Within DFT (PBEsol), the (001) surface of In3GaBi4 [I-42m] (4.9 Å film) is found to have an electron work function of 4.63 eV.
Neutral interstitial Zn in MgCd$_3$Zn$_4$O$_8$ [P3m1, #156] (pure-element reservoirs, 32-atom supercell) was studied in PBE+D3(BJ) (remark: doubtful: it includes the strain energy of another functional's geometry), where its formation energy equals 2.33 eV.
Experiment gives Cu (Fm-3m) a mean surface energy of 1.725 J/m². The (111) surface plane of fcc Cu (12.3 Å thick film) was studied in EAM (force field), where its surface energy σ equals 1.24 J/m^2.
Within DFT (PBEsol), the (001) surface plane of Ruddlesden-Popper Ba$_2$PbO$_4$ [I4/mmm, #139] (19.9 Å thick film) is found to have a surface energy σ of 0.60 J/m^2.
A neutral vacant Al site (site 2 of 2) in C14 ZrAl$_2$ [P6$_3$/mmc, #194] (supercell of 36 atoms, under aluminum-rich conditions) was studied in LAK (remark: doubtful: it includes the strain energy of another functional's geometry), where its formation energy equals 2.37 eV.
Within PET-MAD-S 1.6 (machine-learned potential), the (11-20) surface plane of CsNbF$_6$ [R-3, #148] (8.0 Å thick film) is found to have a surface energy σ of 0.13 J/m^2.
The (100) surface plane of Ni$_2$GeSi [P2$_1$, #4] (14.0 Å thick film) was studied in DFT (PBE), where its surface energy σ equals 0.55 J/m^2.
Experiment gives InAs (F-43m) a band gap of 0.35 eV (bulk). Within PBE0, cubic InAs [F-43m, #216] is found to have a calculated energy gap of 0.00 eV.
Within DFT (PBEsol), the (11-20) surface of ZnSnTe3 [R3m] (6.3 Å film) is found to have a valence band maximum below the vacuum level of 5.11 eV.
Within SCAN, diamond cubic Si is found to have a highest Γ-point phonon frequency of the simulation cell of 521.2 cm-1.
The (100) surface of LiSiNO [Pca21] (10.4 Å film) was studied in DFT (PBEsol), where its valence band maximum below the vacuum level equals 6.04 eV.
YRe$_2$GeC [Cmcm, #63] was studied in PET-OMat-S (machine-learned potential), where its cell volume per atom equals 16.3 Å3/atom.
Within PBE+D3(BJ), W$_3$MoS$_2$Se$_6$ [P3m1, #156] is found to have a calculated max. energy gap near E$_F$ of 0.567 eV and a calculated HOMO-LUMO gap of 0.567 eV.
The (001) surface plane of Ta$_2$NbC$_3$ [I4/mmm, #139] (20.2 Å thick film) was studied in DFT (PBE), where its ⟨d$_{NN}$⟩ equals 2.196 angstrom, its slab thickness d between the centres of the outermost atoms equals 18.07 angstrom and its shortest nearest-neighbor distance equals 2.083 angstrom.
Within SevenNet-0 (machine-learned potential), a neutral Nb-on-Ti antisite in TiNbH4 [R-3m] (24-atom cell, from the pure elements) is found to have a formation energy of 0.85 eV.
The (110) surface of Zr2CN [P4/mmm] (6.9 Å film) was studied in DFT-LDA, where its electron work function equals 3.38 eV.
Within DFT (PBEsol), the (11-20) surface of SnSiGe2 [P3m1] (6.2 Å film, hydrogen-capped) is found to have a film thickness t between the outermost non-hydrogen atom centers of 4.196 angstrom and a d$_{min}$ (non-H atoms only) of 2.406 angstrom.
Within DFT (PBEsol), the (11-20) surface plane of SbAs [R3m, #160] (14.2 Å thick film) is found to have an electronic density of states near the Fermi level (within about 0.2 eV) of 0.083 states/eV per atom.
Within r2SCAN+rVV10+SOC, VMo$_3$Te$_2$S$_6$ [Pm, #6] (remark: doubtful: it includes the strain energy of another functional's geometry) is found to have a mixing energy relative to VMo$_3$Te$_8$ and VMo$_3$S$_8$ in the Pm structure of -41.66 meV/atom.
Experimentally, CuRhO2 (R-3m) has an optical gap of 1.9 eV (roughly, at an unstated temperature, by diffuse reflectance, on a powder). Within mBJ, delafossite CuRhO$_2$ [R-3m, #166] is found to have a calculated max. energy gap near E$_F$ of 1.203 eV and a calculated HOMO-LUMO gap of 1.203 eV.
As measured, La3TaO7 (Cmcm) has a band gap of 4.6 eV (orthorhombic weberite). weberite-type La3TaO7 [Cmcm] was studied in rSCAN, where its calculated energy gap equals 3.66 eV.
Within DFT (PBEsol), the (100) surface plane of RuCoSi$_2$ [P2$_1$, #4] (13.7 Å thick film) is found to have a surface energy σ of 2.69 J/m^2.
Within r2SCAN meta-GGA, Si$_3$Ge$_3$N$_8$ [R-3m, #166] is found to have an electron effective mass m* of 0.37 m_e.
Within DFT (PBEsol), the (100) surface plane of Sr$_2$HfZrO$_6$ [I4/m, #87] (8.6 Å thick film) is found to have a surface energy σ of 1.26 J/m^2.
Within DFT (PBE), the (001) surface plane of PdSn$_4$ [Ccce, #68] (9.8 Å thick film) is found to have a surface energy σ of 0.63 J/m^2.
Within RPBE, Hf$_3$NbN$_4$ [Pm-3m, #221] is found to have an electronic density of states near the Fermi level (within about 0.4 eV) of 0.383 states/eV per atom.
Within r2SCAN meta-GGA, the (010) surface plane of Cd$_2$Hg$_3$Se$_2$Te$_3$ [Cm, #8] (4.6 Å thick film) is found to have a calculated energy gap of 1.78 eV.
Within DFT-LDA, HfTa3Se5O3 [Pmm2] (remark: doubtful: it includes the strain energy of another functional's geometry) is found to have a formation energy per atom of -1.61 eV atom⁻¹.
The (110) surface plane of GeSiO$_4$ [C222$_1$, #20] (10.2 Å thick film) was studied in HSE06@PBE, where its valence band maximum below the vacuum level equals 9.71 eV.
Within PBE+D3(BJ), the (0001) surface plane of β-Si$_3$N$_4$ (7.3 Å thick film) is found to have a valence band maximum below the vacuum level of 5.57 eV.
Within PBE+D3(BJ), AlIn$_2$GaTeSe$_3$ [Cm, #8] is found to have a directionally averaged hole effective mass (harmonic mean) of 0.210 m_e, a VRH shear modulus G of 16.55 GPa, a Young's modulus E in the Hill approximation of 41.36 GPa, a highest Γ-point phonon frequency of the simulation cell of 352.6 cm-1 and a mixing energy relative to In$_3$GaTeSe$_3$ and Al$_3$GaTeSe$_3$ in the Cm structure of 12.04 meV/atom.
The (010) surface plane of Al$_3$AsSb$_2$ [Imm2, #44] (12.7 Å thick film) was studied in DFT (PBEsol), where its calculated energy gap equals 0.58 eV.